Calculated properties

- SnPd5P in #123: vdW-DF3-opt2 volume per atom 15.7 A^3/atom
- CuV2 in #69: WC volume per atom 12.5 A^3/atom
- Mg4Sc6HfZr in I4/mmm, +2% biaxial strain in the (001) plane: PET-MAD-S 1.6 (machine-learned potential) volume per atom 23.9 A^3/atom
- InGeSb in Cm: hybrid DFT (HSE06) volume per atom 24.6 A^3/atom
- Lu2Fe17 in R-3m: DFT-PBEsol volume per atom 12.2 A^3/atom
- Pd5Pt2Fe2Mn in #99: SevenNet-0 (machine-learned potential) volume per atom 14.1 A^3/atom
- Hf4CB in I41md: SevenNet-0 (machine-learned potential) volume per atom 17.3 A^3/atom
- InSc2YC in #123: DFT-PBEsol volume per atom 19.9 A^3/atom
- ordered In0.8Al0.2P0.8Sb0.2 in #160: GFN1-xTB (tight binding) volume per atom 26.4 A^3/atom
- tetragonal SrSnO3 in I4/mcm, +3% biaxial strain in the (001) plane: DFT-PBEsol volume per atom 13.8 A^3/atom [measured: unstrained SrSnO3 (Pnma): volume 13.13 Å³/atom (diffraction)]
- Cd2ZnBe2SSe4 in #9, P1 configuration, 58% heteroatomic pairs: DFT-PBEsol volume per atom 21.4 A^3/atom
- Fe4MnV5 in #123: DFT-PBEsol volume per atom 11.4 A^3/atom
- Cr3Si-type triniobium aluminide, at 3 GPa: hybrid DFT (HSE06) volume per atom 16.9 A^3/atom
- Li2PbSnS2Se2 in P-42m, P2 order with 67% unlike pairs: PET-OMat-S (machine-learned potential) volume per atom 25.0 A^3/atom
- Mn7Co in #225: DFT (r2SCAN) (remark: not the ground state; doubtful) volume per atom 10.4 A^3/atom
- Zn3N2 in R-3c: vdW-DF-cx volume per atom 11.3 A^3/atom